With PBE, we obtain for LaPt2GeSi (P4/nmm) an E_form of -1.02 eV/atom. Calculations on Pd2GeSi (Pmn21) with SevenNet-0 (machine-learned potential) yield a lowest optical-branch frequency at the BZ center (negative for an imaginary mode) of 62.25 cm-1. Calculations on a neutral O interstitial in TiSnS3Se (P3m1) (under +1.6% of biaxial strain in the (0001) plane, 24-atom cell) with PBE0 (remark: doubtful: the cells may differ in a second way, such as a distortion that only some of them made, so their differences needn't come from the stated change) yield a computed largest energy gap near the Fermi level of 2.151 eV and a computed gap between the highest occupied and lowest unoccupied levels of 2.151 eV. With r²SCAN, we obtain for the (100) surface plane of rutile vanadium dioxide (film 11.4 angstroms in thickness) (remark: doubtful) a mean density of states in a window of roughly ±0.2 eV centred on E_F of 0.649 states/eV per atom. Calculations on a neutral N vacancy (next to 2 Ga, 1 Sc and 1 Y) in ScGaYAlN4 (Pm) (supercell size: 32 atoms) with r²SCAN yield a net magnetic moment of the simulation cell (spin only) of 1 μ_B and a largest local magnetic moment (spin contribution) of 0.069 μ_B. With LDA, we obtain for rock-salt NaCl (Fm-3m) an average volume per atom of 20.6 Å³ per atom. When it is measured, the volume is 22.42 Å³/atom (295 K, diffraction). Calculations on the (001) surface of B20 MnSi (P213) (6.8 Å film) with PBEsol yield a work function φ of 4.35 eV. Calculations on an ultrathin sheet of 1T-platinum diselenide (P-3m1) (2 monolayers) with PBE+D3(BJ) yield an average distance from each atom to its closest neighbor of 2.518 Å, a thickness between the outermost atoms of 7.607 Å and an average layer-to-layer distance of 4.977 Å.